Computed values

| Formula | Space group | System | Method | Mean atomic volume [Å³ per atom] | experiment |
|---|---|---|---|---|---|
| InN (indium nitride) | - | - | SCAN | 15.5 | volume = 15.39 Å³/atom (diffraction) |
| ordered In₀.₅Ga₀.₅Sb | P3m1, no. 156 | P = 6 GPa | r2SCAN+D3(BJ) | 28.4 | - |